DFT results

## HfTe2 [P-3m1]
PBE+D3(BJ) results
remark: without LO-TO splitting
top optical phonon: 187 cm⁻¹

## cubic manganese sulfide (MnS) [No. 225]
DFT (LDA) results
remark: not the ground state; without LO-TO splitting
top optical phonon: 282 cm⁻¹
lab value: MnS (rock salt, Fm-3m): highest zone-centre phonon = 185 cm⁻¹ (infrared reflectance)

## trigonal Zn3SSeTe [No. 156]
DFT-PBE results
remark: without LO-TO splitting
top optical phonon: 293 cm⁻¹

## cubic dicobalt phosphide (Co2P) [No. 225], under biaxial strain of +2.25% in the (001) plane, other dimensions fixed
DFT-PBEsol results
remark: without LO-TO splitting
top optical phonon: 384 cm⁻¹

## tetragonal silica (SiO2) [No. 141]
DFT-PBE results
remark: without LO-TO splitting
top optical phonon: 900 cm⁻¹
lab value: SiO2 (P42/mnm): highest zone-centre phonon = 966.2 cm⁻¹ (Raman)

## LiCaIn2 [F-43m]
MACE-MPA-0 (machine-learned potential) results
remark: without LO-TO splitting
top optical phonon: 245 cm⁻¹

## cubic NaSn3 [No. 221], uniaxially strained by -2.4% along [001]
MACE-MPA-0 (machine-learned potential) results
remark: without LO-TO splitting
top optical phonon: 155 cm⁻¹

## orthorhombic GaAlN2 [No. 26], keeping the InAlN2 lattice
PET-OMat-S (machine-learned potential) results
remark: without LO-TO splitting
top optical phonon: 574 cm⁻¹

## zinc blende ZnS, at 4 GPa
DFT-PBE results
remark: without LO-TO splitting
top optical phonon: 287 cm⁻¹
lab value: ZnS (F-43m) at ambient pressure: highest zone-centre phonon = 276.9 cm⁻¹ (inelastic neutron scattering at room temperature)

## trigonal BePb2S2Se [No. 156]
DFT-PBE results
remark: without LO-TO splitting
top optical phonon: 384 cm⁻¹

## tetragonal Li2PbSn [No. 123], uniaxially strained by +1.5% along [110]
MACE-MPA-0 (machine-learned potential) results
remark: without LO-TO splitting
top optical phonon: 271 cm⁻¹

## rhombohedral Na2HCl [No. 166]
PBE+D2 results
remark: without LO-TO splitting
top optical phonon: 750 cm⁻¹

## Si3C [P-4m2], +1.2% biaxial strain in the (001) plane
DFT-r2SCAN results
remark: without LO-TO splitting
top optical phonon: 618 cm⁻¹

## Hf3SSe5 [P3m1]
r²SCAN+rVV10 results
remark: without LO-TO splitting
top optical phonon: 307 cm⁻¹

## B20 cobalt monogermanide [No. 198], at 10 GPa
SevenNet-0 (machine-learned potential) results
remark: without LO-TO splitting
top optical phonon: 285 cm⁻¹

## IrAgCu4 [Pm]
SevenNet-l3i5 (machine-learned potential) results
remark: without LO-TO splitting
top optical phonon: 236 cm⁻¹

## cubic perovskite CsCaF3 [Pm-3m]
PET-OMat-S (machine-learned potential) results
remark: without LO-TO splitting
top optical phonon: 332 cm⁻¹

## orthorhombic potassium plumbate (K2PbO3) [No. 63]
DFT-PBEsol results
remark: without LO-TO splitting
top optical phonon: 620 cm⁻¹

## rhombohedral Mg2Zn3O5 [No. 160]
MACE-MPA-0 (machine-learned potential) results
remark: without LO-TO splitting
top optical phonon: 564 cm⁻¹

## tetragonal niobium arsenide (NbAs) [No. 109]
DFT-r2SCAN results
remark: without LO-TO splitting
top optical phonon: 268 cm⁻¹
lab value: highest zone-centre phonon = 275 cm⁻¹ (body-centred tetragonal, non-centrosymmetric (C4v), single crystal, 300 K, Raman spectroscopy)

## GeSi5 [P3m1]
Tersoff (force field) results
remark: without LO-TO splitting
top optical phonon: 525 cm⁻¹

## tetragonal BaRu2Bi2 [No. 139]
DFT-PBE results
remark: without LO-TO splitting
top optical phonon: 195 cm⁻¹

## rhombohedral Bi8Se9 [No. 166]
GFN1-xTB (tight binding) results
remark: without LO-TO splitting
top optical phonon: 228 cm⁻¹

## orthorhombic antimony selenobromide (SbSeBr) [No. 62]
PET-OMat-S+D3(BJ) (machine-learned potential) results
remark: without LO-TO splitting
top optical phonon: 213 cm⁻¹